First-principles data

strontium germanate (SrGeO3) (P-1) by DFT (r2SCAN) → mean electron mass 0.44 electron masses
K3CuP2S7 (P21/c) by r²SCAN+rVV10 → distance to the next valence band 0.00 eV
HoCu2Ge2 (I4/mmm) by DFT (r2SCAN) → elastic constant (C11) 193 GPa, elastic constant (C12) 62.7 GPa, elastic constant (C13) 79.5 GPa, elastic constant (C33) 193 GPa, elastic constant (C44) 69.9 GPa, elastic constant (C66) 52.3 GPa
PbCoOsO6 (P312) by hybrid DFT (HSE06) → sizes of the largest moments within atomic spheres (Os) 0.47 μB
Al5As3S3 (Pmm2) by DFT (r2SCAN) → energy of formation -0.88 eV per atom
LaYCo2Sn2C (Cm) by DFT (r2SCAN) → interband ε2 (0.5 eV) 34, interband ε2 (0.75 eV) 23, interband ε2 (1 eV) 17, interband ε2 (1.25 eV) 20, interband ε2 (1.5 eV) 20, interband ε2 (2 eV) 16
LiNb7O12 (P21/c) by DFT (r2SCAN) → hole mass (at 13° from the normal to the bc plane) 2.1 m_e, hole mass (at 13° from c) 4.2 m_e, hole mass (along b) 5.4 m_e
Y3Ru2Hg (P4/mmm) by DFT (r2SCAN) → energy of formation -0.45 eV per atom
Hf2NiCu3In2 (P3m1) by DFT (r2SCAN) → electrons per atom (filled shells, In 5s) 1.2, band centre from the Fermi level (filled shells, In 5s) -6.58 eV, electrons per atom (filled shells, In 5p) 2.7, band centre from the Fermi level (filled shells, In 5p) -3.16 eV
LiBa2CuH6 (Fm-3m) by hybrid DFT (HSE06) → computed band gap 1.97 eV
Np5PS4 (I4/m) by DFT (r2SCAN) → energy of formation -1.98 eV per atom
NbV3Cr4 (P4/mmm) by DFT (r2SCAN) → absorption of a small sphere in water (400 to 700 nm) 7.0 μm²/μm³, absorption of a small sphere in water (700 to 1350 nm) 6.4 μm²/μm³
LaRh2Ga3 (Cmcm) by DFT (r2SCAN) → energy of formation -0.83 eV per atom
BiSc3N2 (P63/mmc) by DFT (r2SCAN) → volume 15.5 Å³ per atom
Cs5Ga3Se7 (C2/m) by r²SCAN+rVV10 → electron mass (at 4° from a) 0.73 m_e, electron mass (along b) 1.3 m_e, electron mass (at 4° from the normal to the ab plane) 1.7 m_e
HgFe2S2 (I4/mmm) by r²SCAN+rVV10 → distance to the next valence band of its spin 0.51 eV
ZrTiSb (I4/mmm) by DFT (r2SCAN) → electrons per atom (filled shells, Zr 4d) 3.3, band centre from the Fermi level (filled shells, Zr 4d) -2.15 eV, electrons per atom (filled shells, Ti 3d) 3.0, band centre from the Fermi level (filled shells, Ti 3d) -1.48 eV, electrons per atom (filled shells, Sb 5s) 1.5, band centre from the Fermi level (filled shells, Sb 5s) -10.60 eV
CaCo2O4 (I41/a) by r²SCAN+U → electron mass (in the ab plane) 2.7 m_e, electron mass (along c) 8.5 m_e
Nd3TaO7 (C2221) by DFT (r2SCAN) → electron density of states mass 1.7 m_e, effective density of conduction states at 300 K 5.8e+19 per cm³, distance to the next conduction band 0.05 eV, hole mass 2.1 m_e, hole density of states mass 2.7 m_e, effective density of valence states at 300 K 1.1e+20 per cm³
YbCo(OH)2Cl2 (Pm) by hybrid DFT (HSE06) → sizes of the largest moments within atomic spheres (Co) 2.58 μB, sizes of the largest moments within atomic spheres (Yb) 0.19 μB
Sr2Ag4ZnSn3 (P-4m2) by DFT (r2SCAN) → plasma frequency 4.75 eV, rms Fermi velocity 6.89 ×10⁵ m/s, resistivity times mean free path 16.4 ×10⁻¹⁶ Ω m², lowest plasma frequency 4.11 eV, highest plasma frequency 5.04 eV, resistivity times mean free path along best axis 14.2 ×10⁻¹⁶ Ω m²
scheelite-type barium molybdate by DFT (r2SCAN) → bulk over shear modulus 2.47, longitudinal sound speed 4.46 km/s, transverse sound speed 2.29 km/s, mean sound speed 2.56 km/s, Debye temperature 298 K, minimum lattice thermal conductivity 0.77 W/(m K) [measured: Debye temperature = 295 K (calorimetric, relaxation calorimetry at very low temperatures)]
MgMo4Rh5 (P4/mmm) by DFT (r2SCAN) → reflectance (450 nm) 65 %, reflectance (550 nm) 67 %, reflectance (633 nm) 66 %, reflectance (650 nm) 66 %
GaZrF5 (C2/c) by r²SCAN with spin–orbit coupling → valence spin splitting 0.00 meV, valence spin splitting coefficient α 0.00 eV Å, conduction spin splitting 0.00 meV, conduction spin splitting coefficient α 0.00 eV Å